First-principles data

crystal, symmetry, system, method, remark, result, lab value
vanadium aluminum carbide MAX phase, P6_3/mmc, -, r2SCANh, without LO-TO splitting, highest zone-center phonon 710 cm⁻¹, -
orthorhombic BeSiN2, Pna21, -, HSEsol, -, volume 8.2 Å³ per atom, volume 8.36 Å³/atom (diffraction)
spherocobaltite (cobalt carbonate), -, -, vdW-DF2, -, spin moment of Co 2.51 μB, -
LiSn2As2, R-3m, -, r²SCAN, -, cohesive energy 3.04 eV per atom, -
rock-salt tin(II) telluride, Fm-3m, -, r2SCAN+D4, -, formation energy -0.27 eV per atom, formation enthalpy -14.5 kcal/mol (298 K)
indium phosphide (InP), -, lattice parameters and atomic positions from r2SCAN+rVV10, "G0W0@r2SCAN, plus r2SCAN's shift by spin-orbit coupling", -, theoretical band gap 1.42 eV, "band gap 1.41 eV (zincblende, 0 K)"
Sc5Si3, P6_3/mcm, -, DFT-LDA, -, volume 18.5 Å³ per atom, -
tetragonal spinel LiZnNbO4, P4322, -, PBE0, -, theoretical band gap 5.40 eV, -
PdIn, Pm-3m, -, r²SCAN, -, formation energy -0.56 eV per atom, "formation enthalpy -122.8 kJ/mol, or -0.6364 eV/atom (powder, 320 K, liquid-tin solution calorimetry)"
La3S4, I-43d, -, GGA-PBEsol, -, formation energy -2.24 eV per atom, formation enthalpy -401 kcal/mol (298 K)
GdRh2Si2, I4/mmm, -, DFT-LDA, -, lattice constant a 3.992 Å; lattice constant c 9.897 Å, "a = 4.042, c = 9.986 Å (ThCr2Si2-type tetragonal, powder X-ray diffraction)"
ErFeO3, Pnma, -, r2SCANh, -, volume 10.9 Å³ per atom, volume 11.15 Å³/atom (diffraction)